First-principles data

[PBEsol] BaMnPF (P4/nmm): formation energy = -1.92 eV/atom
[PBEsol] LaRhGa5 (P4/mmm): formation energy = -0.59 eV/atom
[vdW-DF2] MgScCo3Ni (R3m) (remark: doubtful: it includes the strain energy of another functional's geometry): formation energy = -0.28 eV/atom
[PBEsol] PtAl (Pnma): formation energy = -0.95 eV/atom; vs lab value: PtAl (P213): formation enthalpy = -199.9 kJ/mol (quoted from the de Boer and Pretorius compilations)
[r2SCAN] LaYO3 (lanthanum yttriate) (P63/mmc): formation energy = -3.75 eV/atom
[rMS-RPBEl] MoWO5 (Amm2): formation energy = -1.75 eV/atom
[r2SCAN] In4Ga2As3Sb3 (P3m1): formation energy = -0.25 eV/atom
[r2SCAN] GeSi6C (P3m1): formation energy = 0.29 eV/atom
[r2SCAN] Li2Ge (Cmcm): formation energy = -0.33 eV/atom
[PET-MAD-S 1.6 (machine-learned potential)] Sc2TiN2 (R-3m): formation energy = -1.66 eV/atom
[r²SCAN+rVV10] SrPbCu2O2S2 (P3m1): formation energy = -1.16 eV/atom
[TM] WRh3 (P63/mmc): formation energy = -0.27 eV/atom
[rVV10] V2Mo2SSe7 (P3m1): formation energy = -0.66 eV/atom
[OFR2] Ca4N4SeS (C2) (remark: doubtful: it includes the strain energy of another functional's geometry): formation energy = -1.21 eV/atom
[HSE06] Sc3Ti3W2Zn4 (I4/mmm): formation energy = -0.09 eV/atom
[HSE06] In2Ga4PBi5 (P3m1): formation energy = -0.05 eV/atom
[r2SCAN] ZrTiPt2Si2 (P-4m2): formation energy = -1.09 eV/atom
[SCAN] Ba3PdAs4 (Immm) (remark: doubtful: it includes the strain energy of another functional's geometry): formation energy = -1.06 eV/atom
[PET-OMAD-S (machine-learned potential)] Cu2ZnZrSe4 (I-4): formation energy = -0.59 eV/atom
[TPSS] PtCu3 (Pm-3m): formation energy = -0.14 eV/atom; vs lab value: formation enthalpy = -43.19 kJ/mol (powder, direct synthesis calorimetry)
[PBEsol] NiWF6 (R-3): formation energy = -2.10 eV/atom
[HSE06] Sc2PdAg (P4/mmm): formation energy = -0.67 eV/atom
[HSE06] InGaB2Sb4 (Amm2): formation energy = 0.28 eV/atom
[PET-OMat-S (machine-learned potential)] SrCaSn2Te3S (Pm): formation energy = -1.00 eV/atom
[SevenNet-l3i5 (machine-learned potential)] CaMgTl2 (Fm-3m): formation energy = -0.28 eV/atom
[LDA] LaCu4Ga (Cmmm): formation energy = -0.26 eV/atom
[r²SCAN+D4] CsRbIn2O4 (I-4): formation energy = -1.70 eV/atom
[AM05] NbMnPt2 (I4/mmm) (remark: not the ground state; doubtful: it includes the strain energy of another functional's geometry): formation energy = -0.52 eV/atom
[optB88-vdW] Ca4ZnIn (P4/mmm): formation energy = -0.31 eV/atom
[revTPSS] NbIrZn (P-6m2): formation energy = -0.34 eV/atom
[r2SCAN] FeCoB (Ima2): formation energy = -0.25 eV/atom
[PET-OMAD-S (machine-learned potential)] Zr2MoRu (Fm-3m): formation energy = -0.26 eV/atom